Pd13Tl9 (P-3m1): theory against experiment

Volume: expt.: 17.76 Å³/atom (diffraction) | calculated: r²SCAN 18.45 Å³/atom
Lattice constant a: expt.: 8.958 Å (diffraction) | calculated: r²SCAN 9.057 Å
Lattice constant c: expt.: 5.623 Å (diffraction) | calculated: r²SCAN 5.713 Å